Simulation summary

EAM (force field) run on Fe2CuNi in P3m1 finished: bulk elastic modulus = 130 GPa
MACE-MPA-0 (machine-learned potential) run on Zn2SnHfO6 in R3, rhombohedral finished: bulk elastic modulus = 131 GPa
DFT (PBEsol) run on cubic scandium(III) nitride finished: bulk elastic modulus = 214 GPa; vs observed: bulk modulus 221 GPa (powder, synchrotron XRD in a diamond anvil cell to 53.9 GPa)
DFT (PBE) run on trigonal elemental selenium (remark: doubtful: it relaxed to a cell whose proportions differ from the given one's by over 8%) finished: bulk elastic modulus = 25 GPa; vs observed: bulk modulus 9.1 GPa (hexagonal, 298 K)
PBE+D3(BJ) run on ScAsSe2Te in R3m finished: bulk elastic modulus = 50 GPa
DFT (PBE) run on Tl6Sb5Bi in P-4m2 finished: bulk elastic modulus = 29 GPa
PBE+D3(BJ) run on ZrSiTe in P4/nmm, on the lattice of ZrGeTe finished: bulk elastic modulus = 85 GPa; vs observed: ZrSiTe (P4/nmm): bulk modulus 40.9 GPa (single crystal, high-pressure single-crystal X-ray diffraction)
DFT (PBEsol) run on CSi3 in P-4m2 finished: bulk elastic modulus = 124 GPa
rSCAN run on PbNbO3 in Pm-3m, cubic finished: bulk elastic modulus = 196 GPa
DFT (PBE) run on YH3 in Pm-3m finished: bulk elastic modulus = 36 GPa; vs observed: YH3 (hexagonal (hcp metal sublattice), P-3c1): bulk modulus 71.9 GPa (pressure derivative 5.0, equation of state fit)
DFT (PBEsol) run on YF3 in Pm-3m finished: bulk elastic modulus = 78 GPa
SevenNet-0 (machine-learned potential) run on Ba2ZrPbO6 in P4/mmm finished: bulk elastic modulus = 119 GPa
MACE-MPA-0 (machine-learned potential) run on niobium(III) nitride in Fm-3m, cubic finished: bulk elastic modulus = 335 GPa; vs observed: bulk modulus 319 GPa (on a polycrystal)
DFT-LDA run on Bi7As3 in Cm finished: bulk elastic modulus = 43 GPa
MACE-MPA-0 (machine-learned potential) run on Fe7Co4Ni3 in P4mm, tetragonal finished: bulk elastic modulus = 186 GPa
MACE-MPA-0 (machine-learned potential) run on HgBa2CoO4 in P4/mmm finished: bulk elastic modulus = 58 GPa
DFT (PBEsol) run on aluminum orthoniobate in I-4m2, tetragonal finished: bulk elastic modulus = 185 GPa
MACE-MPA-0 (machine-learned potential) run on cubic perovskite caesium lead fluoride finished: bulk elastic modulus = 38 GPa
MACE-MPA-0 (machine-learned potential) run on CaSnTi2O6 in Amm2, orthorhombic finished: bulk elastic modulus = 77 GPa
SevenNet-l3i5 (machine-learned potential) run on iron monosilicide in P213, cubic, using the RuSi cell parameters finished: bulk elastic modulus = 35 GPa; vs observed: unstrained FeSi (P213): bulk modulus 168.9 GPa (ultrasonic interferometry with synchrotron X-rays)
DFT (PBEsol) run on ordered Ta0.8Nb0.2C in P-6m2, hexagonal, using the Ta4NbN5 cell parameters finished: bulk elastic modulus = 386 GPa
PET-OMat-S (machine-learned potential) run on Rb4CrS4 in P-43m finished: bulk elastic modulus = 12 GPa
DFT-LDA run on Hg3S2Te in I4/mmm, tetragonal finished: bulk elastic modulus = 77 GPa
MEAM (force field) run on CoCu in R-3m, rhombohedral finished: bulk elastic modulus = 197 GPa
PET-OMAD-S (machine-learned potential) run on HfTaNb2N4 in P2/m, monoclinic finished: bulk elastic modulus = 305 GPa
DFT-LDA run on B2 ruthenium monoaluminide in Pm-3m, cubic finished: bulk elastic modulus = 232 GPa; vs observed: bulk modulus 208 GPa
PET-OMat-S (machine-learned potential) run on SC16 aluminium arsenide finished: bulk elastic modulus = 64 GPa; vs observed: AlAs (F-43m): bulk modulus 77.2 GPa
GFN1-xTB (tight binding) run on Ag in Fm-3m finished: bulk elastic modulus = 113 GPa; vs observed: bulk modulus 101.2 GPa (single crystal, from literature single-crystal elastic constants)
SevenNet-0 (machine-learned potential) run on Ir2NiCuAl8 in C222, orthorhombic finished: bulk elastic modulus = 103 GPa
DFT (PBEsol) run on ordered AlP0.25Sb0.75 in Pmm2, orthorhombic finished: bulk elastic modulus = 60 GPa
DFT (PBEsol) run on Ga5P2As2Sb in Imm2, orthorhombic, using the Al5P2As2Sb cell parameters finished: bulk elastic modulus = 66 GPa
MACE-MPA-0 (machine-learned potential) run on copper(II) aluminate spinel finished: bulk elastic modulus = 182 GPa